Simulation summary

Calculations on inverse perovskite Sc3InN ((001) in-plane biaxial strain of -1.5%) with DFT (PBEsol) yield a mean atomic volume of 16.8 Å^3/atom. When unstrained Sc3InN (Pm-3m) is measured, the volume is 17.60 Å³/atom (diffraction).
With PET-OMat-S (machine-learned potential), we obtain for Fe5Pt2Ni3 (P4/mmm) a mean atomic volume of 12.2 Å^3/atom.